Computed values

AgIn2SbTe2 (Cm), Ge substituting for In, 1 in 12
functional: HSE06
calculated width of the largest electronic gap close to E_F: 0.267 eV
calculated gap between the highest occupied and lowest unoccupied levels: 0.000 eV

BaO6Br2 (C2/c)
functional: r2SCAN
volume: 18 A^3/atom
expt.: volume = 17.99 Å³/atom (diffraction)